{"formula": "AlCo3", "sg": "Pm-3m", "xc": "DFT (PBEsol)", "remark": "doubtful: it includes the strain energy of another functional's geometry", "heat of formation [eV per atom]": -0.17}
{"formula": "cubic PbTiO3", "sg": "Pm-3m", "xc": "SevenNet-0 (machine-learned potential)", "heat of formation [eV per atom]": -2.32, "experiment": "PbTiO3 (P4mm): formation enthalpy -1194 kJ/mol (298 K, Kubaschewski's thermochemical tables)"}
{"formula": "trigonal ordered Hg0.5Zn0.5S", "sg": "P3m1, No. 156", "xc": "r2SCAN meta-GGA", "heat of formation [eV per atom]": -0.57}
{"formula": "tetragonal MnFePt6", "sg": "P4/mmm, No. 123", "xc": "DFT (PBEsol)", "heat of formation [eV per atom]": -0.26}
{"formula": "monoclinic In6P4SbAs", "sg": "Cm, No. 8", "xc": "MACE-MPA-0+D3(BJ) (machine-learned potential)", "heat of formation [eV per atom]": -0.15}
{"formula": "rhombohedral ordered AlSe0.5S0.5", "sg": "R3m, No. 160", "xc": "SCAN", "remark": "doubtful: it includes the strain energy of another functional's geometry", "heat of formation [eV per atom]": -0.92}
{"formula": "tetragonal Hf2ZrTiO8", "sg": "P-4m2, No. 115", "xc": "DFT (PBE)", "remark": "doubtful: it includes the strain energy of another functional's geometry", "heat of formation [eV per atom]": -3.24}
{"formula": "monoclinic CrHfCN", "sg": "Cm, No. 8", "xc": "DFT (PBEsol)", "heat of formation [eV per atom]": -0.86}
{"formula": "orthorhombic ordered Hf0.5Zr0.5Ge", "sg": "Pmmn, No. 59", "xc": "MACE-MPA-0 (machine-learned potential)", "remark": "doubtful", "heat of formation [eV per atom]": -0.53}
{"formula": "hexagonal yttrium orthoaluminate", "xc": "DFT (PBEsol)", "heat of formation [eV per atom]": -3.39, "experiment": "YAlO3 (perovskite, Pnma): formation enthalpy -1813.4 kJ/mol (298 K)"}
{"formula": "cubic PtCoSi", "sg": "F-43m, No. 216", "xc": "DFT (PBEsol)", "heat of formation [eV per atom]": -0.57}
{"formula": "GaB3N2Sb2", "sg": "Pmm2", "xc": "rVV10", "heat of formation [eV per atom]": 0.50}